First-principles data

| crystal | symmetry | case | method | remark | result | expt. |
|---|---|---|---|---|---|---|
| La3Os4Fe4B6 | Fmm2 | - | SevenNet-0 (machine-learned potential) | without LO-TO splitting | highest optical phonon frequency at Γ 604 cm-1 | - |
| PtGa | P213 | - | r²SCAN | - | V/N 14.9 Å³/atom | - |
| tetragonal yttrium indium aluminum nitride YIn2AlN4 | I4/mmm, tetragonal | P = 8 GPa | MACE-MPA-0+D3(BJ) (machine-learned potential) | - | V/N 11.8 Å³/atom | - |
| trigonal Cd2SeTe | P3m1, trigonal | (0001)-plane biaxial strain: +2.4%, cell clamped out of plane | PW91 | doubtful: the gap is so narrow that the bands may be crossed or inverted | calculated lowest direct bandgap 0.119 eV | - |
| cubic calcium zirconium titanium oxide Ca2ZrTiO6 | Fm-3m, cubic | - | revPBE | doubtful: it includes the strain energy of another functional's geometry | energy relative to the P4/mmm phase -14.74 meV atom⁻¹ | - |
| trigonal tantalum tungsten chromium nitride TaWCrN3 | P3m1, trigonal | - | MACE-MPA-0 (machine-learned potential) | - | elastic stiffness coefficient c44 90.36 GPa; Poisson's ratio (Hill) 0.315; aggregate compressional wave velocity VP 5.905 km/s; shear sound speed (polycrystalline) 3.068 km/s; Debye temperature from elastic constants 476.2 K | - |
| rhombohedral indium aluminum oxide InAlO3 | R3, rhombohedral | ε_biax = -0.5% in the (0001) plane | MACE-MPA-0 (machine-learned potential) | - | strain energy Es 0.711 meV atom⁻¹; average in-plane stress (σxx + σyy)/2 (tensile > 0) -1.978 GPa | - |
| rhombohedral ZnGeN2 | R-3m, rhombohedral | - | PBE | without LO-TO splitting | highest optical phonon frequency at Γ 612 cm-1 | ZnGeN2 (Pna21): highest zone-centre phonon 785.9 cm⁻¹ (single crystal, polarized micro-Raman) |
| tetragonal lithium copper indium sulfide LiCuIn2S4 | I-4, tetragonal | with the lattice vectors of LiCuIn2Se4 | PBE | - | calculated E_gap 0.33 eV | - |
| ZnSnN2 | P-6m2 | - | LDA | - | formation energy from the elements 0.53 eV/atom | - |
| TlSe-type InKS2 | - | - | PBEsol | - | elastic stiffness coefficient c13 8.10 GPa; elastic stiffness coefficient c33 96.90 GPa; elastic stiffness coefficient c44 10.15 GPa; Poisson's ratio (Hill) 0.256; aggregate compressional wave velocity VP 3.577 km/s; shear sound speed (polycrystalline) 2.048 km/s | - |
| Sn2GePb | P3m1 | - | MS2 | doubtful: it includes the strain energy of another functional's geometry | formation energy from the elements 0.18 eV/atom | - |
| tetragonal hafnium niobium nitride HfNb2N3 | P4/mmm, tetragonal | - | PET-OMAD-S (machine-learned potential) | - | wavenumber of the lowest-lying optical phonon at the Brillouin zone centre (negative if imaginary) -91.75 cm-1 | - |
| rocksalt VO | Fm-3m, cubic | ε_biax = +3% in the (110) plane | MACE-MPA-0 (machine-learned potential) | - | V/N 11.4 Å³/atom | unstrained VO (Fm-3m): volume 8.74 Å³/atom (diffraction) |
| hafnium titanium tin sulfide Hf2TiSnS8 | - | isolated sheet, uniaxially strained in-plane by +1.5%, normal to a shortest lattice vector | PBEsol | - | ionization potential (IP) 6.34 eV | - |
| cubic ZrPbO3 | - | - | PBE | - | CBM effective mass 0.27 mₑ | - |
| gamma-Li3PO4 | - | - | HSE06 | - | calculated E_gap 7.81 eV | band gap 8.0 eV (γ, single crystal) |
| rhombohedral Al2AsSb | R3m, rhombohedral | - | MACE-MPA-0+D3(BJ) (machine-learned potential) | - | formation energy from the elements -0.22 eV/atom | - |
| Ag6ZnSn | Pmm2 | - | r²SCAN | - | cell parameter a 4.720 Å; unit cell dimension b 5.926 Å; c 5.056 Å; ρ_calc 9.759 g/cm^3; mean nearest-neighbour (NN) spacing 2.874 Å; shortest Ag–neighbor distance in the first coordination shell 2.850 Å | - |
| tetragonal Nb-W-Al compound NbWAl6 | P4/mmm, tetragonal | - | PBEsol | - | wavenumber of the lowest-lying optical phonon at the Brillouin zone centre (negative if imaginary) 121.4 cm-1 | - |
| half-Heusler FeTaSb | - | - | PBEsol | - | V/N 17.1 Å³/atom | - |
| rhombohedral Ru-Pt compound RuPt | R-3m, rhombohedral | - | PET-MAD-S 1.6 (machine-learned potential) | - | wavenumber of the lowest-lying optical phonon at the Brillouin zone centre (negative if imaginary) 122.0 cm-1 | - |
| monoclinic Bi4Te3SSe2 | Pm, monoclinic | -1% strain applied along the [001] axis | GFN1-xTB (tight binding) | - | strain energy Es 0.241 meV atom⁻¹; uniaxial normal stress (compression negative) -0.288 GPa | - |
| TaZr3Si3Ge | Pm | - | PET-MAD-S 1.6 (machine-learned potential) | - | wavenumber of the lowest-lying optical phonon at the Brillouin zone centre (negative if imaginary) 110.1 cm-1 | - |